NdTa3O9 (P21/m): theory against experiment

Volume: calculated: DFT-HSE06 12.88 Å³/atom; r²SCAN+rVV10 11.95 Å³/atom; DFT-r2SCAN 12.88 Å³/atom | experiment: 12.79 Å³/atom (diffraction)